DFT results

Formula; Space group; Case; Theory; Remark; Result; experiment
Y2RuCo; -; (110)-oriented film, about 7 Å thick, with Pt for the outermost Co; DFT-LDA; -; "density of electronic states g(E) within roughly 0.2 eV on either side of the Fermi level 0.831 states/eV per atom; highest spin magnetic moment among all atomic sites 0.004 μ_B"; -
BiF2Cl; Cmcm, no. 63; (001) surface plane, 3.6 Å film; HSE06 hybrid DFT; -; surface formation energy 0.20 J m-2; -
Ba2Ag2Zn4GaPb; C2, no. 5; -; PET-MAD-S 1.6 (machine-learned potential); -; Debye temperature derived from elastic moduli 184.7 K; -
Cs2CdGeTe4; I-42m, no. 121; (100) surface plane, 18.0 Å film; GGA-PBEsol; -; conduction band minimum below the vacuum level 4.22 eV; -
Y8GeP3Te4; R-3m, no. 166; -; r2SCAN+rVV10; -; density of electronic states g(E) within roughly 0.4 eV on either side of the Fermi level 0.308 states/eV per atom; -
Ti2FeIr; P4/mmm, no. 123; -; PET-OMat-S (machine-learned potential); -; "elastic modulus C44 69.36 GPa; ν_VRH 0.357; polycrystalline P-wave velocity 5.090 km s⁻¹; S-wave velocity of the polycrystalline material 2.402 km s⁻¹; Debye temperature derived from elastic moduli 333.3 K"; -
KMnCl3; P21/m; (001) surface, 8.0 Å film; MACE-MPA-0 (machine-learned potential); not the ground state; surface formation energy 0.07 J m-2; -
Ba2YFe3O8; P4/mmm, no. 123; substitutional Br on the O site (site 1 of 3), 12.5% Br; r2SCAN meta-GGA; not the ground state; "mean distance between the dopant and its 2 nearest neighbours 2.629 angstrom; relative change in volume per atom 22.59 %"; -
ScBi2SbSe6; Cm, no. 8; 2D sheet, 2 layers; r2SCAN meta-GGA; -; directional harmonic mean hole mass ⟨1/mh*⟩⁻¹ 0.816 m_0; -
LaYPt2; Amm2; -; PET-OMAD-S (machine-learned potential); without LO-TO splitting; ω_max(Γ) 154 cm-1; -
Ba2SrAu6; P6/mmm, no. 191; (10-10) surface plane, 21.4 Å film; HSE06 hybrid DFT; -; density of electronic states g(E) within roughly 0.2 eV on either side of the Fermi level 0.261 states/eV per atom; -
V10Co; C2/m; (110) surface, 7.7 Å film; DFT-LDA; doubtful: it includes the strain energy of another functional's geometry; surface formation energy 3.17 J m-2; -
Ac2Cu2O2SeS; Imma, no. 74; -; HSE06 hybrid DFT; -; average nearest-neighbor distance around Se (CN = 4) 2.554 angstrom; -
BaMgSiS4; P2_1/m, no. 11; -; GGA-PBEsol; -; "calculated largest gap near EF 2.494 eV; calculated gap between the highest occupied and lowest unoccupied levels 2.494 eV"; -
Al2NP; Cm; (010) surface, 8.7 Å film; MACE-MPA-0+D3(BJ) (machine-learned potential); -; surface formation energy 1.37 J m-2; -
Sc2Co2Si; C2/m, no. 12; -; AM05; -; density of electronic states g(E) within roughly 0.4 eV on either side of the Fermi level 0.959 states/eV per atom; -
LaAg9Zn3; P-1, no. 2; substitutional Mg on the Ag site (10-fold site), 1 in 18; DFT-LDA; doubtful: it includes the strain energy of another functional's geometry; substitutional energy -0.31 eV; -
Mg2MnCl6; -; O substituting for Cl (next to 1 Mg and 2 Mn) in a sheet, 1 in 18; HSE06 hybrid DFT; -; "calculated largest gap near EF 3.067 eV; calculated gap between the highest occupied and lowest unoccupied levels 1.287 eV; net spin magnetic moment per cell 14 μ_B; highest spin magnetic moment among all atomic sites 4.605 μ_B"; -
CaYS2; P6_3/mmc, no. 194; -; HSE06 hybrid DFT; doubtful: it includes the strain energy of another functional's geometry; ΔEf -2.19 eV/atom; -
silver aluminium sulfide (AgAlS2); P3m1, no. 156; substitutional Te on the Al site, 11.1% Te; HSE06 hybrid DFT; doubtful: this method may have relaxed the cell to another structure than the given one; calculated largest gap near EF 2.206 eV; undoped AgAlS2 (I-42d): band gap = 3.13 eV (single crystal, room-temperature gap)
ZrSiS4; P2/m, no. 10; -; PET-OMat-S+D3(BJ) (machine-learned potential); -; average volume per atom 20.0 Å^3/atom; -
Cs4CrTe4; I-42m, no. 121; (110) surface plane, 5.3 Å film; r2SCAN meta-GGA; -; conduction band minimum below the vacuum level 3.01 eV; -
Ba2Al3GaO8; P3, no. 143; -; r2SCAN meta-GGA; doubtful; directional harmonic mean hole mass ⟨1/mh*⟩⁻¹ 2.509 m_0; -
Fe3CoNi2Ge3; Amm2, no. 38; -; PBEsol+DMFT; -; "maximum PM-phase persistent d-shell moment 2.041 μ_B; largest equal-time local magnetic moment of any d shell 2.409 μ_B"; -
pyrite-type palladium pernitride; Pa-3, no. 205; substitutional Y on the Pd site, 25% Y; rev-vdW-DF2; -; calculated gap between the highest occupied and lowest unoccupied levels 0.000 eV; -
Ru3GeSi2; P4/mmm, no. 123; (110) surface plane, 6.2 Å film; r2SCAN meta-GGA; -; work function Φ 4.86 eV; -
PuNiC2; Amm2, no. 38; (010) surface plane, 6.8 Å film; r2SCAN meta-GGA; doubtful: the cell isn't fully relaxed; work function Φ 3.67 eV; -
ScHf2NiCu2Al3; Amm2, no. 38; -; MACE-MPA-0 (machine-learned potential); -; ΔEf -0.52 eV/atom; -
Hf2CoSn; P21/m; (100) surface, 5.4 Å film; optB88-vdW; -; density of electronic states g(E) within roughly 0.2 eV on either side of the Fermi level 0.836 states/eV per atom; -
Ba2PtAs2; C2/m; -; r2SCAN+SOC; -; density of electronic states g(E) within roughly 0.4 eV on either side of the Fermi level 0.419 states/eV per atom; -
rock-salt scandium monoselenide; -; substitutional Ge on the Sc site, 1 in 16; r2SCAN meta-GGA; -; substitutional energy 3.81 eV; -
RbO8; P4/mmm, no. 123; neutral vacancy on the O sublattice, 36-atom cell; r2SCAN+D3(BJ); -; density of electronic states g(E) within roughly 0.4 eV on either side of the Fermi level 0.358 states/eV per atom; -